According to HSEsol, CuZn23Mo7TcN32 (Cm, No. 8) has a calculated bandgap of 1.95 eV.

At the HSE06 level, GaAl15C4O16 (Pm, No. 6) shows a calculated bandgap of 5.10 eV.

At the an optimally tuned hybrid with spin-orbit coupling level, Cs2Zn3S4 (Ibam, No. 72) shows a calculated bandgap of 4.76 eV.

According to r2SCANh, Zn16Sn8Si8BiP31 (P1) has a calculated bandgap of 1.75 eV.

According to r²SCAN, Tl2SrSe2 (R-3m, No. 166) has a calculated bandgap of 1.65 eV.

According to HSE06, Hf2TiS6 (P-3m1, No. 164) has a calculated bandgap of 1.30 eV.

According to HSE06, La2Bi3RhTe9 (P31m, No. 157) (remark: without spin-orbit coupling) has a calculated bandgap of 1.01 eV.

At the HSE06+D3 level, KMo2O4F5 (Pmn21, No. 31) shows a calculated bandgap of 4.49 eV.

At the HSE06 level, ThTa4S8 (P63/mmc, No. 194) shows a calculated bandgap of 0.99 eV.

At the HSE06 level, V14Mo14O76Te (R3, No. 146) shows a calculated bandgap of 1.22 eV.

At the r2SCAN+rVV10 level, RaThSbS (P4/nmm, No. 129) shows a calculated bandgap of 0.00 eV.

According to HSE06, Ra2CeO4 (I4/mmm, No. 139) has a calculated bandgap of 4.17 eV.

At the r2SCAN+U level, red copper oxide (C2/m, No. 12) shows a calculated bandgap of 0.98 eV. When Cu2O (cubic cuprite, Pn-3m) is measured, the band gap is 2.17 eV (4 K, optical spectroscopy).

According to HSE06, KBa2BiI2 (R-3m, No. 166) has a calculated bandgap of 1.69 eV.

According to HSE06, Tl2BaSiS4 (P21/c, No. 14) has a calculated bandgap of 3.06 eV.

At the HSE06 level, gallium(III) arsenate (I-4, No. 82) shows a calculated bandgap of 5.69 eV.

According to r2SCAN+rVV10, aluminum monophosphide (Pbca, No. 61) has a calculated bandgap of 2.31 eV. In experiments on AlP (phase not stated), the band gap is 2.45 eV (approximate).

At the HSE06 level, LiMgOF (P4/nmm, No. 129) shows a calculated bandgap of 7.33 eV.

At the HSE06 level, HfTiO4 (C2/c) shows a calculated bandgap of 4.83 eV. As measured, HfTiO4 (orthorhombic, Pbcn) has an optical gap of 3.42 eV (nanostructure, nanocrystalline sputtered film, allowed indirect transition, optical transmission).

According to r2SCANh, Zn3Be8GeTe12 (P1, No. 1) has a calculated bandgap of 1.39 eV.

At the HSE06+D3 level, YClF2 (Cmcm, No. 63) shows a calculated bandgap of 6.65 eV.

According to r²SCAN, Zr3Au2N2 (P63/mmc, No. 194) has a calculated bandgap of 0.00 eV.

At the DD-RSH-CAM with spin-orbit coupling level, MgThN2 (Imma) shows a calculated bandgap of 2.02 eV.

According to HSE06, Ag3Si8H8I3 (P321, No. 150) has a calculated bandgap of 2.55 eV.